At the PBEsol level, ZrTa2C2 (#71) shows a volume of 14 Å³ per atom.
At the HISS level, CrB-type vanadium monoboride (-2.4% strain applied along the [010] axis) (remark: without LO-TO splitting) shows a top optical phonon of 815 cm⁻¹.
According to HSE06, Lu2C3N6 (#167) (+0.8% strain applied along the [1-100] axis) has a theoretical smallest direct gap of 5.519 eV.
At the LDA level, Mg2Si2PSbAs2 (C2) shows a volume of 24 Å³ per atom.
According to HSE06, ordered TiPdNiIn0.5Al0.5 (#115) has a volume of 15 Å³ per atom.
According to r²SCAN, In4BiP3 (#215) has a transverse speed of sound in a polycrystal of 2.232 km/s and an elastic Debye temperature of 242.5 K.
At the LDA level, CsK2InCl6 (#146) ((0001)-plane biaxial strain: -2%) shows an energy relative to the unstrained cell of 2.223 meV/atom and a mean in-plane stress, positive in tension of -0.564 GPa.
According to r²SCAN, Ca2MgTeS2 (#15) has a volume of 24 Å³ per atom.
At the r²SCAN level, Ag2ZnSnS2Se2 (#42) shows a volume of 25 Å³ per atom.
According to rVV10, Al2B (#164) has a lowest optical phonon at the zone centre (negative if imaginary) of 254.1 cm⁻¹.
At the r²SCAN level, LiC2HO2 (P-1) (+3% uniaxial strain along [100]) shows an energy relative to the unstrained cell of 1.034 meV/atom and a uniaxial stress, positive in tension of 1.134 GPa.
At the r²SCAN level, PdCuIn2 (#123) shows a density of 9.710 g/cm³, a mean distance to the nearest neighbour of 2.806 Å, a lattice constant a of 3.308 Å, a lattice constant c of 6.244 Å and a mean distance from the Cu site to its 8 nearest neighbours of 2.799 Å.
As measured, NbAs (I41md) has a Debye temperature of 450 K (Weyl semimetal phase, single crystal, calorimetric, thermal relaxation calorimetry). At the PET-OMAD-S (machine-learned potential) level, NbAs (niobium monoarsenide) (#109) shows an elastic constant C44 of 76.58 GPa, a Poisson's ratio (Hill average) of 0.291, a longitudinal speed of sound in a polycrystal of 5.617 km/s, a transverse speed of sound in a polycrystal of 3.052 km/s and an elastic Debye temperature of 392.7 K.
At the LDA level, ScNiBi (#216) (same cell size and shape as YNiBi) shows a net moment of 0.0 μB per atom.
At the r²SCAN level, ScZr2Mg (#119) shows a lowest optical phonon at the zone centre (negative if imaginary) of 84.52 cm⁻¹, a resistivity from phonons at 300 K (in the basal plane) of 88.01 μΩ cm, a resistivity from phonons at 300 K (along c) of 100.2 μΩ cm, an electron-phonon coupling constant λ of 0.958 and an electrons' mean free path at 300 K of 1.671 nm.
At the PET-OMat-S (machine-learned potential) level, CsNaAsH (#156) (remark: without LO-TO splitting) shows a top optical phonon of 1953 cm⁻¹.
According to HSE06, Ta3Nb5Au2 (Amm2) (at 8 GPa) has a density of states within about 0.2 eV of the Fermi level of 0.668 states/eV per atom.
At the LDA level, MoZnInF6 (P312) shows a net moment of 0.3 μB per atom.
According to HSE06, MgSn2S2Se (I4/mmm) has a theoretical band gap of 0.8 eV.
According to r²SCAN, MnNbVO6 (#1) (remark: doubtful: it includes the strain energy of another functional's geometry) has an energy of formation of -2.6 eV per atom.
At the HSE06 level, YAgAu2 (#123) shows a volume of 21 Å³ per atom.
At the vdW-DF-C09 level, ZrRu2Ge (#225) shows a density of states within about 0.2 eV of the Fermi level of 0.101 states/eV per atom.
Experimentally, unstrained Ca2CuO3 (Immm) has a band gap of 1.7 eV (electron spectroscopy). According to optB88-vdW, Ca2CuO3 (Immm) (-1% uniaxial strain along [100]) has a theoretical band gap of 0.0 eV.
At the r²SCAN level, LiY4Zn2Al (#166) shows a resistivity from phonons at 300 K (in the basal plane) of 78.76 μΩ cm, a resistivity from phonons at 300 K (along c) of 98.48 μΩ cm, an electron-phonon coupling constant λ of 0.475 and an electrons' mean free path at 300 K of 2.562 nm.